Computed values

A randomly substituted solid solution of Sc0.375Bi0.625VO4 (space group I41/amd, tetragonal) was studied in DFT-HSE06, where its calculated E_gap equals 3.98 eV.
A randomly substituted solid solution of (Ba0.25Ca0.75)2CuO3 (space group Immm, orthorhombic) was studied in DFT-HSE06, where its calculated E_gap equals 3.03 eV.
Within DFT-HSE06, a randomly substituted solid solution of Cu2ZnGeS3.583Se0.417 (space group I-42m, tetragonal) is found to have a calculated E_gap of 1.54 eV.
A random alloy of ZnTe0.889S0.111 (space group F-43m) was studied in DFT-HSE06, where its calculated E_gap equals 2.19 eV.
Within DFT-HSE06, a randomly substituted solid solution of Cu2MgSiSe1.5S2.5 (space group Pmn21, orthorhombic) is found to have a calculated E_gap of 2.68 eV.
Within DFT-HSE06, a randomly substituted solid solution of BPAs (As fraction 0.369) (space group F-43m, cubic) is found to have a calculated E_gap of 1.89 eV.
Rh2Ge (space group Pnma, orthorhombic) was studied in DFT-r2SCAN, where its calculated E_gap equals 0.00 eV.
LiCrP2S6 (space group C2/c, monoclinic) was studied in r2SCAN+rVV10, where its calculated E_gap equals 2.26 eV.
When MnFe2O4 (Fd-3m) is measured, the optical gap is 1.5 eV (nanostructure, 6 nm, diffuse reflectance). spinel Mn ferrite was studied in r2SCAN+U, where its calculated E_gap equals 1.03 eV.
Within DFT-r2SCAN, Zr4N3 (space group C2/m, monoclinic) is found to have a calculated E_gap of 0.00 eV.
Within DFT-HSE06, a randomly substituted solid solution of SrGa3AlO7 (space group C2/c, monoclinic) is found to have a calculated E_gap of 4.62 eV.
In experiments on HgO (Pnma), the band gap is 1.9 eV (powder). cinnabar-type mercury oxide was studied in r2SCAN+rVV10, where its calculated E_gap equals 1.57 eV.